1. HfN₄Ti₂Zr (R-3m), Nb-for-Hf substitution, on 1 of 4 sublattice sites: DFT (r2SCAN) lattice constant a 3.117 Å, lattice constant c 30.34 Å, mean distance from the doped site to its 6 nearest neighbours 2.243 Å, change in volume per atom -0.595 %
2. Ge₃IrLa₂ (Fmmm), Pd-for-Ir substitution, on 1 of 4 sublattice sites: DFT (r2SCAN) substitution energy -0.3 eV
3. CsMnCl3 (R3m), In substituting for Mn (site 2 of 3), 1 in 6: DFT (r2SCAN) calculated widest gap near the Fermi level 1.016 eV, calculated gap between filled and empty levels 0.141 eV
4. MnFePd2Ni4 (P4/mmm), under +0.5% of biaxial strain in the (001) plane: DFT-LDA (remark: doubtful: the average over energy may be far from the value at the Fermi level itself, and can even change the other way) spin polarisation near the Fermi level -17.13 %
5. wolframite-type InNbO₄, As-for-Nb substitution, on 1 of 4 sublattice sites: vdW-DF3-opt2 substitution energy 6.1 eV
6. CoNiTa₄ (Cmme): MACE-MPA-0 (machine-learned potential) volume 16 Å³ per atom
7. BrCs₂HfI₅ (I4mm), Cl-for-Br substitution, on 1 of 4 sublattice sites: vdW-DF-cx calculated widest gap near the Fermi level 2.060 eV, calculated gap between filled and empty levels 2.060 eV
8. GeSSe₂Sn (P2₁): HSE12s calculated band gap 1.7 eV
9. Np₂Se₅(001) surface (P4₂/nmc), 15.5 Å thin film: DFT (PBEsol) (remark: doubtful: the k-mesh, or the interpolation on it, may be too coarse) largest spin moment on one atom 3.343 μB
10. Hg4Zn2Se3Te3 (Pm), As substituting for Te (next to 4 Hg), 1 in 6: hybrid DFT (HSE06) calculated gap between filled and empty levels 0.000 eV
11. As₂CoO₆(11-20) surface (P-31m), 9.6 Å thin film: hybrid DFT (HSE06) (remark: not the ground state) largest spin moment on one atom 2.732 μB
12. Ni₇Zr₂ (C2/m): DFT (PBEsol) volume 12 Å³ per atom [experiment: volume 12.76 Å³/atom (diffraction)]
13. Al4P3As (Pmm2), neutral As-on-P antisite (site 1 of 2), 32-atom cell: DFT (r2SCAN) calculated widest gap near the Fermi level 1.706 eV, calculated gap between filled and empty levels 1.706 eV
14. HfMgPt₂Sb₂(110) surface (I-42d), 8.9 Å thin film: DFT (r2SCAN) surface energy 1.3 J/m²
15. Ag₂Al₂La (Cmme), Au-for-Ag substitution (4-fold site), on 1 of 12 sublattice sites: HISS density of states within about 0.4 eV of the Fermi level 0.450 states/eV per atom
16. CeO (Fm-3m), neutral H interstitial defect, 32-atom simulation cell, Ce-rich chemical potentials: OFR2 (remark: doubtful: it includes the strain energy of another functional's geometry) defect formation energy 0.3 eV
17. Ba₅Sr₂(11-20) surface (R-3m), 3.4 Å thin film: BEEF-vdW density of states within about 0.2 eV of the Fermi level 3.296 states/eV per atom
18. FeTaTi₂(110) surface (P4/mmm), 12.6 Å thin film: DFT (r2SCAN) mean distance to the nearest neighbour 2.554 Å, distance between the film's outermost nuclei 10.54 Å, shortest distance between two atoms 2.372 Å
19. HfMoZnZr (P4mm), Nb-for-Zr substitution, on 1 of 8 sublattice sites: DFT (PBEsol) density of states within about 0.4 eV of the Fermi level 0.819 states/eV per atom
20. stannite-type Cu₂HgSnTe₄, Lu-for-Sn substitution, on 1 of 4 sublattice sites: DFT (PBEsol) substitution energy -1.5 eV
21. Mo₂NbSe₆, neutral Se vacancy defect (next to 3 Mo) in a sheet, supercell size: 27 atoms, reference: pure elements: BEEF-vdW (remark: doubtful: it includes the strain energy of another functional's geometry) defect formation energy 2.5 eV
22. half-Heusler AuErSn: DFT-LDA density of states within about 0.2 eV of the Fermi level 6.110 states/eV per atom, mean Fermi velocity 0.403 10⁵ m/s, spin polarisation near the Fermi level -93.86 %, largest spin moment on one atom 2.511 μB
23. BeTe₂Zn(11-20) surface (P3m1), 6.2 Å thin film: hybrid DFT (HSE06) calculated smallest direct gap 3.007 eV
24. Mo₂P₇Ta₃W₂ (P3m1), neutral P vacancy defect (site 1 of 7), 42-atom simulation cell: DFT (PBEsol) density of states within about 0.4 eV of the Fermi level 0.421 states/eV per atom